First-principles data

## copper gallium sulfide [P3m1, #156], +2% (10-10) biaxial strain
PET-OMAD-S (machine-learned potential) results
atomic volume: 18.9 Å^3/atom
observed: unstrained CuGaS2 (I-42d): volume = 18.72 Å³/atom (diffraction)

## NaSb [P21/c, #14]
PBEsol results
atomic volume: 29.0 Å^3/atom
observed: volume = 29.80 Å³/atom (diffraction)

## KCoSi3O8 [P-1]
PBE+U results
heat of formation: -2.78 eV per atom

## cobalt carbonate [R-3c, #167], ↑↓↑↓ spin stacking of (0001) planes
WC results
largest on-site spin moment: 2.537 Bohr magnetons

## CoCu [Pmm2, #25]
PBEsol results
heat of formation: 0.15 eV per atom

## Cs2BiVO4 [C2, #5]
r²SCAN results
remark: doubtful
me*: 2.18 m_e

## Bi5Sb3S12 [Pm, #6]
PBEsol results
atomic volume: 24.0 Å^3/atom

## BaCd2P2 [P-3m1, #164], -0.8% (0001) biaxial strain
PBEsol results
calculated band gap: 0.54 eV
observed: unstrained BaCd2P2 (P-3m1): band gap = 1.46 eV (powder, photoluminescence)

## Ag2PdCoF7 [Imma, #74]
r²SCAN results
largest on-site spin moment: 2.790 Bohr magnetons

## Sc3InN4 [R-3m, #166]
PBE results
energy relative to the P2/m ordering: -8.955 meV per atom

## WMoS2Se2 [P-6m2, #187], [1-100] axis strained uniaxially by -2%
PET-OMat-S+D3(BJ) (machine-learned potential) results
strain energy per atom: 4.568 meV per atom
applied uniaxial stress (σ > 0 for tension): -3.973 GPa

## rutile germanium dioxide [P42/mnm, #136], [001] axis strained uniaxially by -3%
HSE06@PBE results
calculated band gap: 3.55 eV
observed: unstrained GeO2 (rutile, P42/mnm): band gap = 4.6 eV (single crystal, spectroscopic ellipsometry)